Computed values

La2 Pd1 Rh3 Ti4 in #38 was studied in DFT-PBEsol (remark: doubtful: it relaxed to a cell whose proportions differ from the given one's by over 8%), where its compression modulus equals 120 GPa.
Within PET-MAD-S 1.6 (machine-learned potential), ZnSiAsSb in Cc is found to have a compression modulus of 60 GPa.
Ag1 Ni2 Y3 in #123 was studied in DFT-PBEsol, where its compression modulus equals 86 GPa.
Within EAM (force field), Au1 Pd5 in #123 is found to have a compression modulus of 187 GPa.
Au1 Cu1 Ge2 Sr1 in #119 was studied in hybrid DFT (HSE06), where its compression modulus equals 77 GPa.
V6SnGe in Pm-3 was studied in PET-OMat-S (machine-learned potential), where its compression modulus equals 152 GPa.
Al2 Br1 Cl2 I3 in #1 was studied in rVV10, where its compression modulus equals 18 GPa.
Within WC, SrO3 in Aea2 is found to have a compression modulus of 63 GPa.
Within optB88-vdW, Bi2 Ge1 S2 Te2 in #160 is found to have a compression modulus of 34 GPa.
Within DFT-PBEsol, Ca2 I1 O6 Rb1 in #148 is found to have a compression modulus of 66 GPa.
Hg1 Mg3 Se4 in #215 was studied in DFT-PBEsol, where its compression modulus equals 48 GPa.
Within MACE-MPA-0 (machine-learned potential), Ba1 Ge4 Ir4 Sr1 in #65 is found to have a compression modulus of 77 GPa.
Within hybrid DFT (HSE06), ZrAgAl2 in P4/mmm is found to have a compression modulus of 110 GPa.
Ba1 O4 Ra3 in #65 was studied in optPBE-vdW, where its compression modulus equals 65 GPa.
Within rVV10, As1 F1 Se5 in #1 is found to have a compression modulus of 18 GPa.
Within DFT-PBEsol, AgAl in Pmmn is found to have a compression modulus of 107 GPa.
Nb3Cu in Pm-3n was studied in DFT (r2SCAN), where its compression modulus equals 177 GPa.
As1 Be2 Li2 P1 in #99 was studied in PET-OMAD-S (machine-learned potential), where its compression modulus equals 61 GPa.
Within PET-OMAD-S (machine-learned potential), Br4 Cl2 Rb2 Ti1 in #139 is found to have a compression modulus of 13 GPa.
Within DFT-PBEsol, Be1 Hg2 S1 Se2 in #156 is found to have a compression modulus of 57 GPa.
Within PET-MAD-S 1.6 (machine-learned potential), Au4 Ca1 Mg3 in #123 is found to have a compression modulus of 70 GPa.
Within DFT-PBEsol, Cd2 Cs2 Sn1 Te4 in #12 is found to have a compression modulus of 21 GPa.
Mo3 S1 Se3 Te2 in #8 was studied in rVV10, where its compression modulus equals 47 GPa.
RuLiZn2 in P4/mmm was studied in DFT-PBEsol, where its compression modulus equals 129 GPa.
Ag2CO3 (disilver carbonate) in #11 was studied in PET-OMAD-S (machine-learned potential), where its compression modulus equals 68 GPa.
ZrW3Ge2 in I4mm was studied in DFT-PBEsol, where its compression modulus equals 155 GPa.
Within PET-OMat-S (machine-learned potential), Li2Ga2SeTe3 in C2 is found to have a compression modulus of 29 GPa.
Within GFN1-xTB (tight binding), Be4 Cd1 Te5 in #119 is found to have a compression modulus of 76 GPa.
Hf2SnSiO8 in I-4m2 was studied in MACE-MPA-0 (machine-learned potential), where its compression modulus equals 198 GPa.
fcc iridium was studied in PET-OMAD-S (machine-learned potential), where its compression modulus equals 386 GPa. Experiment gives Ir (Fm-3m) a bulk modulus of 383 GPa (fcc, powder, 300 K, diamond-anvil cell x-ray diffraction).
Mg1 Pb2 Sn1 Te4 in #10 was studied in PET-OMAD-S (machine-learned potential), where its compression modulus equals 44 GPa.
Within hybrid DFT (HSE06), Ga2 La1 Mg1 Ni2 in #164 is found to have a compression modulus of 85 GPa.